sodium manganese telluride Na6MnTe4 (P63mc) / hybrid DFT (HSE06) / electronic permittivity: 4.50 / refractive index: 2.12 / birefringence: 0.043 / reflectance below the gap: 0.129 / electronic polarisability: 42.4 Å³ per formula unit
wurtzite GaP (P63mc) / DFT (r2SCAN) / electronic permittivity: 9.19 / ionic permittivity: 1.93 / refractive index: 3.03 / birefringence: 0.061 / reflectance below the gap: 0.254 / electronic polarisability: 7.08 Å³ per formula unit; vs observed: GaP (F-43m): refractive index = 2.964 (at 10000 nm); GaP (cubic, F-43m): electronic permittivity = 9.11